DFT results

Compound  Symmetry  System  Theory  Remark  Result  observed
SbBiSeTe2  -  isolated sheet  HSEsol  doubtful  CBM depth below vacuum 4.55 eV  -
V2Al5  No. 127  +1% biaxial strain in the (001) plane  PET-MAD-S 1.6 (machine-learned potential)  -  strain energy Es 2.718 meV atom⁻¹; mean in-plane stress (negative in compression) 2.770 GPa  -
rutile titanium dioxide  No. 136  -1.5% biaxial strain in the (001) plane  SevenNet-l3i5 (machine-learned potential)  -  lowest ω_opt(Γ) (< 0 if imaginary) -135.7 cm⁻¹  -
ordered Sn0.125Si0.875C  No. 156  +6.75% shear strain between [11-20] and [0001]  GFN1-xTB (tight binding)  -  conduction-band effective mass 0.96 m0  -
ordered MoSe0.5Te1.5  No. 187  -3% biaxial strain in the (0001) plane  HSE06@PBE  -  computed Eg (direct) 1.038 eV  -
Ta5C3  No. 193  -  r2SCAN  -  average DOS within approximately ±0.4 eV of the Fermi level 0.492 states/eV per atom  -
PbMn2GeO6  No. 99  -  rev-vdW-DF2  -  average volume per atom 11.8 A^3/atom  -
HfZr5N6  No. 187  -  AM05  doubtful: it includes the strain energy of another functional's geometry  ΔEf -2.03 eV/atom  -
RbAgO  I4/mmm  -  r2SCAN  -  mass per unit volume 4.748 g/cc; average nearest-neighbor distance 2.310 Å; cell length a 10.05 Å; unit-cell parameter c 5.802 Å; average of the 4 shortest interatomic distances from the Rb site 2.869 Å  a = 10.025, c = 5.67 Å (diffraction)
nickel germanide  No. 194  -  LDA  -  ΔEf -0.36 eV/atom  -
PdIr3GeSi  No. 51  -  PBEsol  -  average DOS within approximately ±0.4 eV of the Fermi level 0.567 states/eV per atom  -
Ni2TeCS2  P21  -0.5% biaxial strain in the (001) plane  PBE  -  maximum first-shell C–neighbour separation r_max 2.083 Å; strain perpendicular to the (001) plane 0.519 %  -
BiSbS3  -  isolated sheet, +1.6% biaxial strain in its plane  optB88-vdW  -  mean in-plane 2D stress (positive = tensile) 1.451 N/m  -
VSn2S6  -  isolated sheet, +1% biaxial strain in its plane  LDA  -  net magnetic moment μ 0.10 μB per atom  -
Cr2MoO9  P4/mmm  at 5 GPa  PBEsol  -  cell length a 3.643 Å; unit-cell parameter c 10.84 Å; mass per unit volume 3.972 g/cc; average nearest-neighbor distance 1.798 Å; distance from molybdenum to the closest atom in its first coordination shell 1.821 Å; maximum first-shell Mo–neighbour separation r_max 1.884 Å  -
Y2MnSe4  No. 156  at 1.5 GPa  MS2  -  maximum spin magnetic moment on a single atom 4.219 Bohr magnetons  -
NbCo2NiSi2  Pmn21  -  RPBE  -  average DOS within approximately ±0.4 eV of the Fermi level 0.755 states/eV per atom  -
ordered InTe0.5Se0.25S0.25  No. 156  -  PBE+D3(BJ)  -  polycrystalline shear modulus in the Voigt-Reuss-Hill approximation 11.82 GPa; Young's modulus (Voigt–Reuss–Hill average) 30.59 GPa; stiffness matrix element C11 53.77 GPa; stiffness matrix element C12 15.65 GPa; stiffness matrix element C13 14.22 GPa; stiffness matrix element C33 33.47 GPa  -
antimony trifluoride  No. 225  -  HSE06@PBE  -  computed Eg 5.29 eV  SbF3 (Ama2): optical gap = 4.3 eV (UV-vis-NIR absorption edge)
Hf2ZrC3  No. 12  -  PBE  doubtful: it includes the strain energy of another functional's geometry  total energy with respect to the P2/m-ordered phase -0.554 meV atom⁻¹  -
B3As2Sb  P3m1  -  PBE  -  average volume per atom 15.4 A^3/atom  -
B2 MgSc  -  +2% uniaxial strain along [110]  rVV10  -  average DOS within approximately ±0.2 eV of the Fermi level 1.273 states/eV per atom; average vF 2.940 10⁵ m/s  -
Ba3WS6  No. 225  -  vdW-DF  -  average volume per atom 30.6 A^3/atom  -
SrCaTa2O6  I-42m  +1.5% biaxial strain in the (110) plane  PBEsol  -  average volume per atom 12.9 A^3/atom  -